Calculated properties

Q: What does r2SCAN give for STi (P-6m2, No. 187)?
A: The cell volume per atom is 15 Å³ per atom.
Measurements on STi (R-3m) find a volume of 14.86 Å³/atom (diffraction).